First-principles data

1. Sr2OPo (P4/nmm), +1.5% shear strain between [001] and [110]: DFT-PBEsol (remark: without LO-TO splitting) highest zone-center phonon 382 cm-1
2. SiSe2 (Ibam): DFT-HSE06 (remark: without LO-TO splitting) highest zone-center phonon 505 cm-1 [experiment: SiSe2 (bulk chain structure of edge-sharing tetrahedra, Ibam): highest zone-centre phonon 515 cm⁻¹ (Raman)]
3. SnMoTa3P3 (Amm2): PET-OMAD-S (machine-learned potential) (remark: without LO-TO splitting) highest zone-center phonon 380 cm-1
4. AcScTeO6 (P312), -1% uniaxial strain along [0001]: MACE-MPA-0+D3(BJ) (machine-learned potential) (remark: without LO-TO splitting) highest zone-center phonon 683 cm-1
5. Co4RhTa (F-43m): DFT-PBEsol (remark: without LO-TO splitting) highest zone-center phonon 387 cm-1
6. CuNbHf (P4/nmm): DFT-r2SCAN (remark: without LO-TO splitting) highest zone-center phonon 226 cm-1
7. Sr4N2HI (R-3m): PET-OMat-S (machine-learned potential) (remark: without LO-TO splitting) highest zone-center phonon 714 cm-1
8. InCl (Cmcm), biaxial ε∥ = +1.5%, (001) plane: DFT-r2SCAN (remark: without LO-TO splitting) highest zone-center phonon 132 cm-1
9. Pb2Sn2S2TeSe (Pm), uniaxial [100] strain of +2.4%: rVV10 (remark: without LO-TO splitting) highest zone-center phonon 241 cm-1
10. Al3Ru3W2 (Amm2): PET-OMAD-S (machine-learned potential) (remark: without LO-TO splitting) highest zone-center phonon 408 cm-1
11. TiZrHfSe6 (P3m1), at the lattice parameters of HfZrTiS6: rVV10 (remark: without LO-TO splitting) highest zone-center phonon 292 cm-1
12. Sn2Be2PAs3 (C2), biaxial ε∥ = +1.5%, (001) plane: DFT-r2SCAN (remark: without LO-TO splitting) highest zone-center phonon 514 cm-1